DFT results

| Crystal | Space group | System | expt. | Functional | Remark | Result |
|---|---|---|---|---|---|---|
| Cs2Sb | Pnma, No. 62 | - | volume 46.27 Å³/atom (diffraction) | HSE06 | - | volume 49.9 Å³ per atom |
| tetragonal Mo2N | - | - | Mo2N (fcc, Fm-3m): Young's modulus 401 GPa (film, nanoindentation) | BEEF-vdW | - | G (polycrystalline average) 90.8 GPa; isotropic Young's modulus 247 GPa; isotropic Poisson's ratio 0.359; single-crystal elastic constant C11 533 GPa; single-crystal elastic constant C12 129 GPa; single-crystal elastic constant C13 233 GPa |
| BaGa2Si2O8 | C2/c, No. 15 | - | volume 14.66 Å³/atom (diffraction) | r²SCAN0 | - | volume 14.6 Å³ per atom |
| mixed-valence perovskite CsAuI3 | - | - | a = 8.285, c = 12.085 Å (tetragonal distorted perovskite, single crystal, 298 K, single-crystal X-ray diffraction) | LAK | - | unit-cell parameter a 8.525 Å; c 12.379 Å |
| C15 LaRh2 | Fd-3m, No. 227 | - | - | PBE0 | - | heat of formation -0.86 eV atom⁻¹ |
| chalcopyrite AgAlTe2 | - | after r2SCAN+rVV10 structural relaxation | band gap 2.27 eV (300 K, room-temperature measurement quoted from Tell et al.) | QSGW with the vertex | - | theoretical min. direct gap 2.45 eV |
| cubic PbF2 | - | - | band gap 5.0 eV (cubic) | HSE06+D3 | - | theoretical min. direct gap 5.85 eV |
| Y2C electride | R-3m | - | a = 3.617, c = 17.96 Å (anti-CdCl2 type) | rev-vdW-DF2 | - | unit-cell parameter a 3.585 Å; c 18.208 Å |
| L12 ScAl3 | - | - | - | HSEsol | - | single-crystal elastic constant C33 204 GPa; single-crystal elastic constant C44 81.6 GPa; single-crystal elastic constant C66 81.6 GPa |
| monoclinic CePO4 | - | - | bulk modulus 121 GPa (polycrystal) | RPBE | - | bulk modulus K 86 GPa |
| Bi3O4Cl | C2/c, No. 15 | - | - | MS2 | - | unit-cell parameter a 19.211 Å; b-axis lattice constant 5.684 Å; c 5.701 Å; lattice angle β 106.29 ° |
| Y3Fe5O12 garnet | - | - | band gap 2.8 eV | PBE0 | - | theoretical band gap 3.97 eV |
| cubic double perovskite Ba2MgWO6 | - | - | - | r²SCAN0 | the highest of several | νLO(Γ) 729 cm-1 |
| cubic GaSb | - | after r2SCAN+rVV10 structural relaxation | electronic permittivity 14.44 | HSE06 | on the structure from r²SCAN+rVV10 | optical permittivity ε_opt 13.7 |
| NaCl-type LiH | - | at the r2SCAN geometry | - | G0W0 from HSE06 | - | theoretical min. direct gap 5.57 eV |
| tetragonal KO2 | I4/mmm | - | - | HSE06 | - | theoretical band gap 1.95 eV |